Computed values

formula, space group, case, functional, remark, result, measured
Ti6PdSe2, "P-62m, No. 189", -, LDA, -, DOS within ~0.2 eV of EF 0.633 states/eV per atom, -
MgHf4N5, Immm, on the lattice of MgTi4N5, PET-MAD-S 1.6 (machine-learned potential), -, compression modulus 445 GPa, -
Ag3Sn, "P6_3/mmc, No. 194", -, GGA-PBEsol, -, V/N 18.0 Å3/atom, Ag3Sn (Pmmn): volume 18.49 Å³/atom (diffraction)
Co3CuAg4, "P4/mmm, No. 123", -, WC, doubtful: it includes the strain energy of another functional's geometry, formation energy from the elements 0.38 eV atom⁻¹, -
La2Ir3RhGe4, "P-4m2, No. 115", -, PET-OMat-S (machine-learned potential), -, minimum optical phonon frequency ω_min at the Γ point (imaginary modes negative) 58.65 cm-1, -
ScHSSe, Cmc21, +2% biaxial strain in the (010) plane, HSE06+D3(BJ), doubtful, hole conductivity effective mass (directional harmonic mean) 0.532 mₑ, -
Ta2SnO6, C2/c, -2% uniaxial strain along [010], PET-OMAD-S+D3(BJ) (machine-learned potential), -, V/N 12.5 Å3/atom, unstrained Ta2SnO6 (Cc): volume 12.85 Å³/atom (diffraction)
Hf6SnBi2, "P-62m, No. 189", -, PET-OMat-S (machine-learned potential), -, minimum optical phonon frequency ω_min at the Γ point (imaginary modes negative) 47.45 cm-1, -
Sr2CoNbO6, "Fm-3m, No. 225", -, LDA, -, calculated band gap 0.53 eV, -
Co6PdNi, Pmm2, -, r²SCAN, -, formation energy from the elements 0.02 eV atom⁻¹, -
Co4PdNi, "Cm, No. 8", -, GGA-PBEsol, -, V/N 11.2 Å3/atom, -
CoNi4, "Immm, No. 71", using the RuNi4 cell parameters, GGA-PBEsol, -, net spin moment 0.85 Bohr magnetons per atom, -
ordered CdSe0.2Te0.8, "I-4, No. 82", -, Stillinger-Weber (force field), -, isotropic shear modulus μ (Hill approximation) 21.66 GPa; E_VRH 55.94 GPa; elastic tensor component C11 70.40 GPa; elastic tensor component C12 30.23 GPa; elastic tensor component C13 33.30 GPa; elastic tensor component C33 67.49 GPa, -
Ga2Al4P3Sb3, "P-4m2, No. 115", "P-4m2 ordering, 22% unlike pairs", AM05, -, V/N 24.8 Å3/atom, -
WCoRu3, "Cm, No. 8", +1% axial strain in the [001] direction, r²SCAN, -, calculated band gap 0.00 eV, -
Sn2BiNbO6, "R3, No. 146", +4.5% axial strain along [11-20] at fixed cross-section, GW (G0W0@r2SCAN), -, calculated band gap 3.18 eV, -